Simulation summary

According to optPBE-vdW, P at the Se position (PSe) (site 3 of 5) in trigonal Cd7ZnSe5Te3 (space group P3m1) (substitution level 1/15) has a calculated HOMO-LUMO energy gap ΔE_HL of 0.000 eV.
At the DFT-r2SCAN level, monoclinic NbW2Mo2S10 (space group Cm) shows a DOS within ~0.4 eV of E_F of 0.228 states/eV per atom.
According to DFT-HSE06, rhombohedral Zn3In2Se6 (space group R3) has a calculated largest gap near E_F of 1.881 eV and a calculated HOMO-LUMO energy gap ΔE_HL of 1.881 eV.
According to HISS, the (1 0 0) surface plane of triclinic Li5CuO4 (space group P-1) (13.2 Å thick film) has an ionisation energy of 6.0 eV.
At the TASK level, a sheet of WSe2 shows an E_vac − E_CBM of 3.4 eV.
At the r2SCAN+D3(BJ) level, a neutral interstitial C atom (C_{i}) in orthorhombic Hf3TaN4 (space group Pmm2) (pure-element reservoirs, 32-atom supercell) shows a formation energy of 4.1 eV.
At the DFT-HSE06 level, Te substituting for Cl in LuWO4Cl (space group P-1) (1 in 4) (remark: doubtful: it includes the strain energy of another functional's geometry) shows an energy of substitution of 3.3 eV.
Experiment gives Fe3Al2Si3 (P-1) a band gap of 0.18 eV (polycrystal, Arrhenius plot of resistivity). At the HISS level, triclinic Fe3Al2Si3 (space group P-1) shows a calculated largest gap near E_F of 1.198 eV and a calculated HOMO-LUMO energy gap ΔE_HL of 1.198 eV.